With PBE+D3(BJ), we obtain for Bi1 Sb1 Te3 (Cm) (remark: doubtful) a density of states within about 0.2 eV of the Fermi energy of 0.045 states/eV per atom. Calculations on Ge1 O4 Sn1 (P21) with DFT-r2SCAN (remark: doubtful: it includes the strain energy of another functional's geometry) yield an enthalpy of formation of -1.58 eV/atom. With GW (G0W0@PBE), we obtain for tetragonal perovskite PbTiO3 a calculated band gap of 3.24 eV. With DFT-PBE, we obtain for L10 NiFe (P4/mmm) (+0.75% uniaxial strain along [001]) (remark: without LO-TO splitting) a highest optical phonon frequency at Γ of 282 cm^-1. With DFT-PBEsol, we obtain for As2 Mg2 Zn1 (I4/mmm) a density of states within about 0.2 eV of the Fermi energy of 0.188 states/eV per atom. With DFT-PBE, we obtain for O3 Sr1 Ti1 (P4mm) a calculated band gap of 1.91 eV. Experiment gives O3 Sr1 Ti1 (perovskite, Pm-3m) a band gap of 3.3 eV. With DFT-PBE, we obtain for O8 Si1 Ti3 (Cmmm) an orientationally averaged effective hole mass (harmonic average) of 2.326 m₀. With MACE-MPA-0 (machine-learned potential), we obtain for AgTaS3 (R3c) an elastic modulus C11 of 73.33 GPa, an elastic modulus C12 of 89.14 GPa, an elastic modulus C13 of 57.26 GPa, an elastic modulus C33 of 90.32 GPa and an elastic modulus C44 of 1.62 GPa. Calculations on Ga4 S1 Se3 (P3m1) (-4.5% biaxial strain in the (0001) plane, other dimensions held) with r²SCAN+D3(BJ) yield a mean nearest-neighbour distance of 2.376 Å, a minimum first-shell distance around Se of 2.396 Å and a distance from Se to its farthest first-shell neighbor of 2.397 Å. Calculations on Ta3Se4 (C2/m) with DFT-PBE yield a density of states within about 0.2 eV of the Fermi energy of 0.488 states/eV per atom. Calculations on SnSi2Ge3 (I-4m2) (+2% biaxial strain in the (001) plane) with DFT-PBEsol yield a softest optical mode frequency at q = 0 (negative if unstable) of 59.88 cm^-1. With DFT-PBE, we obtain for ZnTe (F-43m) (remark: doubtful) an orientationally averaged electronic relative permittivity ε_r,∞ of 9.102. As measured, it has an electronic permittivity of 7.3 (cubic, 300 K). With DFT (LDA), we obtain for GdRh3B (Pm-3m) (-2.4% uniaxial strain along [001]) a net spin moment of 1.40 Bohr magnetons per atom. Experimentally, unstrained GdRh3B (cubic perovskite, Pm-3m) has a saturation moment per atom of 1.374 μB (ceramic, 2 K, isothermal magnetisation). Calculations on Mo1 W1 (Ama2) (+3.6% biaxial strain in the (010) plane) with DFT-PBEsol yield a calculated band gap of 0.00 eV. With MACE-MPA-0 (machine-learned potential), we obtain for Cu5 Pt1 (P-3m1) an average volume per atom of 12.9 A^3/atom. With DFT-PBE, we obtain for GeZn5O6 (P3m1) an orientationally averaged effective hole mass (harmonic average) of 2.996 m₀.